Computed values

crystal; symmetry; functional; volume [Å³/atom]; measured
trigonal Cd2Pb4SeTe5; P3m1, trigonal; r²SCAN; 32; -
rhombohedral B2BaO7Sb2; R32, rhombohedral; GGA-PBEsol; 14; -
rhombohedral AsCs3Ga3H3Sb2; R3, rhombohedral; MS1; 28; -
HfGeO4; I-4m2; PET-MAD-S 1.6 (machine-learned potential); 12; HfGeO4 (I41/a): volume = 10.34 Å³/atom (diffraction)